Computed values

orthorhombic CaTiO3 (Pnma), (121) surface
functional: r2SCAN meta-GGA
surface energy: 1.2 J m-2

MgGe2B12 (Imma)
functional: r2SCAN+rVV10
K_0: 170 GPa

TaVO5 (Pnma)
functional: r2SCAN+U+rVV10
remark: without LO-TO splitting
highest Γ-point phonon frequency: 1023 1/cm

Au2SbAsTe2 (Cc), temperature: 600, bands: hse06, carriers: electrons, doping: 19
functional: AMSET without the carriers' screening of phonons (r2SCAN's bands fitted to HSE06's, with spin-orbit coupling)
thermoelectric power from AMSET for 10¹⁹ electrons/cm³ at 600 K: -347 uV/K
n-type PF_max at 600 K calculated with AMSET: 171.7 μW/(cm K²)
peak n-type thermoelectric power factor S²σ at 600 K along the most favorable axis, from AMSET: 285.8 μW/(cm K²)
AMSET n-type PF_best/PF_worst at 600 K and the optimal doping for the best axis: 2.7
peak n-type ZT at 600 K with an assumed lattice thermal conductivity: 2.62

PrRe2SiC (Cmcm)
functional: r2SCAN meta-GGA
E_f: -0.5 eV/atom

(SF3)(BF4) (P6_3mc)
functional: r2SCAN+rVV10
D_calc: 2.11 g/cm3
energy above the lowest-energy combination of other phases: 20 meV per atom
cohesive energy E_c: 4.10 eV/atom

Li2Cd5SiTe8 (I-4m2)
functional: HSE06 hybrid DFT
theoretical band gap: 0.8 eV

Cs4BeBiSb (R3m), (11-20) slab
functional: r2SCAN+rVV10
surface energy: 0.3 J m-2

Ca2AgSc2Ge2O8(AsO4) (I4_1/acd)
functional: r2SCAN meta-GGA
shear modulus of elasticity: 59 GPa
elastic modulus (E): 153 GPa

MgCd2ZnO4 (Imma)
functional: perturbation theory (r2SCAN)
high-frequency dielectric constant used as input to AMSET: 4.8

Bi2O3 (R-3c)
functional: DD-r2SCANH with spin-orbit coupling
bandgap difference (lowest direct − fundamental, DD-r2SCANH): 0.44 eV

Co2Ti10N5TeI2 (P-4m2), wavelength: 555, thickness: 200
functional: r2SCAN meta-GGA
CIE b*: 4
CIE 1976 a,b chroma: 6
solar absorption efficiency of a flat surface: 54 %
light transmittance τ_v of a layer of thickness 200 nm under daylight illumination: 0.00 %
width of the hyperbolic energy window: 0.00 eV
reflectivity difference ΔR between polarisations at λ = 555 nm: 0 points

MnFeO3 (P2_1)
functional: r2SCAN+U
theoretical minimum vertical gap between the valence and conduction bands: 0.82 eV

Ra3ThHg4 (P4/mmm)
functional: linear response in PBEsol
electron-phonon coupling constant λ: 0.48

CoNi2Si6 (Immm), (031) surface, no spin
functional: r2SCAN meta-GGA
work function φ: 5.0 eV

η-AuSn4 (Ccce)
functional: r2SCAN, from the Fermi surface
directionally averaged Drude plasma energy: 5.47 eV

CaFeF5 (C2/c)
functional: r2SCAN+U
shear modulus of elasticity: 33 GPa
elastic modulus (E): 88 GPa

In4Ta4MoSe10 (Amm2)
functional: r2SCAN+rVV10, harmonic
lowest r2SCAN vibrational frequency among modes that double the unit cell (negative for an imaginary mode): -13 1/cm
r2SCAN wavenumber of the highest optical mode at Γ excluding the non-analytical term: 306 1/cm
r2SCAN frequency of the lowest optical mode at Γ (negative values denote imaginary frequencies): 14 1/cm
highest lattice vibrational frequency from the r2SCAN meta-GGA: 306 1/cm
largest imaginary phonon frequency from dispersion-corrected r2SCAN (given as negative, 0 if none): -13 1/cm

Sb2Te3 (Pnma), temperature: 600, bands: hse06, carriers: electrons, doping: 19
functional: AMSET without the carriers' screening of phonons (r2SCAN's bands fitted to HSE06's, with spin-orbit coupling)
relative contribution of polar optical phonons to electron scattering in the pure crystal at 600 K: 91 %
electron POP scattering rate at 600 K (undoped crystal): 64.9 per ps
electrical conductivity σ calculated with AMSET for 10¹⁹ cm⁻³ electron doping at 600 K: 144 S/cm
thermoelectric power from AMSET for 10¹⁹ electrons/cm³ at 600 K: -285 uV/K

Lu3HfPt4Sn4 (P-43m)
functional: r2SCAN meta-GGA
magnetic moment per atom: 0.0 μ_B/atom

Zr3B2N2 (P-6m2), spin-orbit: if heavy
functional: r2SCAN meta-GGA
phonon contribution to the resistivity at T = 300 K along the best-conducting axis: 20.30 uOhm cm
ratio of the resistivity along the least conductive direction to that along the most conductive: 1.68
phonon-limited resistivity at 77 K from the Ziman formula (r2SCAN, including any spin-orbit correction): 1.98 uOhm cm
phonon-limited TCR at 300 K (r2SCAN, including any SOC correction): 0.455 % per K
electron Drude lifetime τ_D at T = 300 K from r2SCAN, with spin–orbit correction if any: 13.7 fs
plasma frequency (r2SCAN, with any SOC correction): 3.58 eV

GaAlO3 (R-3)
functional: DD-RSH-CAM with spin-orbit coupling
theoretical band gap: 7.7 eV
experimental value: GaAlO3 (alloy, R-3c): band gap 6.45 eV (film, XPS energy-loss onset)

LiAlTiO4 (P2_12_12_1)
functional: r2SCANh
static dielectric constant: 12

SrAcGaTiO6 (P4/nmm)
functional: PBE0
magnetic moment per atom: 0.0 μ_B/atom

BaCuScS3 (Cmcm)
functional: r2SCAN meta-GGA
lattice thermal conductivity along the c axis at 300 K (BTE, r2SCAN): 2.76 W/mK

Ti5C4H (I4/m), spin-orbit: if heavy
functional: r2SCAN with the coupling to phonons
Sommerfeld constant from r2SCAN with any spin-orbit coupling correction included: 14.95 mJ/(mol K²)

Be2GeSiN4 (Pmn2_1)
functional: r2SCAN meta-GGA
K_0: 227 GPa

CoSc6AlO12 (R-3)
functional: r2SCAN meta-GGA
K_0: 195 GPa

PbHg3Au8O16 (P-4)
functional: r2SCAN+rVV10
E_f: -0.4 eV/atom

AlIrSe3 (R3m)
functional: r2SCAN+rVV10
D_calc: 6.86 g/cm3
cohesive energy E_c: 4.51 eV/atom

HgZn2Se3 (Cc)
functional: r2SCAN meta-GGA
D_calc: 6.35 g/cm3
energy above the lowest-energy combination of other phases: 11 meV per atom
cohesive energy E_c: 2.48 eV/atom

ZrTa2 (P-3m1), spin-orbit: if heavy
functional: Eliashberg theory (on r2SCAN's linear response, with PBEsol's spin-orbit correction)
isotropic Eliashberg T_c (r2SCAN, SOC-corrected where applicable): 14.0 K
superconducting transition temperature from anisotropic Eliashberg theory in r2SCAN, including any correction for spin-orbit coupling: 14.3 K
electron-phonon coupling constant λ: 1.66
logarithmic average phonon frequency ω_log: 9.6 meV
Sommerfeld constant from r2SCAN with any spin-orbit coupling correction included: 26.37 mJ/(mol K²)
clean-limit London penetration depth (r2SCAN, with any spin-orbit correction): 67 nm